DFT results

DFT-r2SCAN run on MgZnSSe (space group Pmm2) finished: wavenumber of the lowest-lying optical phonon at the Brillouin zone centre (negative if imaginary) = 84.29 1/cm, lattice thermal conductivity (κxx + κyy + κzz)/3 at 300 K = 15.98 W m⁻¹ K⁻¹, average κL at 300 K (isotopically pure) = 16.92 W m⁻¹ K⁻¹
MACE-MPA-0 (machine-learned potential) run on TiO2-II (space group Pbcn), -1% biaxial strain in the (001) plane finished: average volume per atom = 10.4 Å^3/atom [expt.: unstrained TiO2 (P42/mnm): volume 10.39 Å³/atom (diffraction)]
DFT-HSE06 run on In4NP3 (space group P-4m2, tetragonal) finished: calculated E_gap = 0.60 eV
DFT-HSE06 run on LuNa3F6 (space group R3, rhombohedral) finished: calculated direct band gap = 8.531 eV
DFT-HSE06 run on BiSnInAg3 (space group R3, rhombohedral) (remark: without LO-TO splitting) finished: highest optical phonon frequency at Γ = 186 1/cm
PET-MAD-S 1.6 (machine-learned potential) run on CuSr2O3 (space group Immm, orthorhombic), +1% uniaxial deformation along [001] finished: wavenumber of the lowest-lying optical phonon at the Brillouin zone centre (negative if imaginary) = 119.0 1/cm
PBEsol+U run on NiMg2O3 (space group Immm, orthorhombic), -1.5% uniaxial deformation along [100] finished: largest atomic spin magnetic moment = 1.748 Bohr magnetons, total energy per atom referenced to zero strain = 2.106 meV per atom, uniaxial stress (tension positive) = -4.832 GPa
TPSSh run on stannite SnCdCu2Se4 (space group I-42m, tetragonal), ε_biax = -1.2% in the (100) plane finished: calculated E_gap = 0.32 eV [expt.: unstrained SnCdCu2Se4 (stannite, I-42m): band gap 0.94 eV (300 K, direct, average or recommended value)]
PBEsol+SOC run on CuWSe2 (space group P63mc, hexagonal) finished: calculated E_gap = 0.00 eV
v2-sregTM run on AlCuCsF6 (space group C2, monoclinic) finished: total magnetic moment per atom = 0.11 μ_B/atom
DFT (LDA) run on CdLiNaO2 (space group C2/m, monoclinic), ε_biax = +1.5% in the (001) plane finished: calculated direct band gap = 1.022 eV
MS-PBEl run on Co3Fe2Ge (space group P-3m1, trigonal) (remark: doubtful: it includes the strain energy of another functional's geometry) finished: ΔHf = -0.29 eV/atom
DFT-HSE06 run on CdZn3SeS2Te (space group Cm, monoclinic) finished: calculated E_gap = 1.72 eV
vdW-DF2 run on AlCuMg (space group Imma, orthorhombic), P = 10 GPa finished: DOS near EF (about ±0.2 eV) = 0.227 states/eV per atom
DFT-r2SCAN run on BaCdBiF (space group P4/nmm) finished: harmonic mean of the directional hole effective masses = 0.281 m_0
WC run on Mg2AuBaSi (space group I4mm, tetragonal), same cell size and shape as BaAuIn2Si finished: DOS near EF (about ±0.2 eV) = 0.412 states/eV per atom
DFT-HSE06 run on Ir6WZr (space group P4/mmm, tetragonal) finished: DOS near EF (about ±0.2 eV) = 0.230 states/eV per atom
r2SCAN+SOC run on InCdLaSr (space group F-43m, cubic) finished: calculated E_gap = 0.00 eV
DFT-HSE06 run on Pd2Rb3KH4 (space group Amm2, orthorhombic), -0.8% uniaxial deformation along [010] (remark: without LO-TO splitting) finished: highest optical phonon frequency at Γ = 1643 1/cm
DFT-PBEsol run on AgPdHfSi2 (space group I-4m2, tetragonal), same cell size and shape as HfPdCuSi2 finished: basal-plane ρe-ph at 300 K = 19.12 μΩ·cm, phonon-limited resistivity along the c axis at 300 K = 16.23 μΩ·cm, electron-phonon interaction constant lambda = 0.371, electron mean free path λ (300 K) = 8.430 nm
r2SCAN+SOC run on ordered Sn0.75Si0.25O2 (space group P-4m2, tetragonal), P = 2.5 GPa finished: calculated E_gap = 1.86 eV
DFT-HSE06 run on Al2Ga5P3Sb4 (space group R3m, rhombohedral), P = 1.5 GPa finished: calculated E_gap = 0.19 eV
DFT-HSE06 run on In4Cu2Fe (space group I4/mmm, tetragonal) (remark: not the ground state) finished: calculated E_gap = 0.00 eV
DFT-HSE06 run on CuAl2-type NiTa2, same cell size and shape as Ta2Si finished: DOS near EF (about ±0.2 eV) = 0.712 states/eV per atom
DFT-r2SCAN run on ordered Cd0.25Hg0.75S (space group R3m, rhombohedral), P = 0.5 GPa (remark: doubtful: the gap is so narrow that the bands may be crossed or inverted) finished: calculated E_gap = 0.13 eV
DFT-r2SCAN run on TiCoSi (space group P4/nmm), at 5 GPa finished: DOS near EF (about ±0.2 eV) = 0.728 states/eV per atom
SevenNet-l3i5 (machine-learned potential) run on Sn2AuCa3 (space group P4/mmm, tetragonal) finished: average volume per atom = 26.9 Å^3/atom
DFT-PBEsol run on Al7P4Sb3 (space group R3) finished: harmonic mean of the directional hole effective masses = 0.303 m_0, Hill-averaged shear modulus GH = 37.25 GPa, E_VRH = 94.95 GPa, elastic stiffness constant C11 = 126.3 GPa, elastic stiffness constant C12 = 45.37 GPa, elastic stiffness constant C13 = 38.13 GPa
DFT-r2SCAN run on SnBe2GeSb2As2 (space group C2, monoclinic) finished: wavenumber of the lowest-lying optical phonon at the Brillouin zone centre (negative if imaginary) = 75.32 1/cm
DFT-HSE06 run on AlZnCa (space group C2/m, monoclinic) finished: DOS near EF (about ±0.2 eV) = 0.361 states/eV per atom
DFT-HSE06 run on ordered YTe0.5Se0.5 (space group R3m, rhombohedral), -0.75% uniaxial deformation along [11-20] finished: calculated E_gap = 0.00 eV
WC run on ordered TaSi0.5Ge0.5 (space group Cmmm, orthorhombic) finished: DOS near EF (about ±0.2 eV) = 0.427 states/eV per atom, average Fermi velocity = 7.300 10⁵ m/s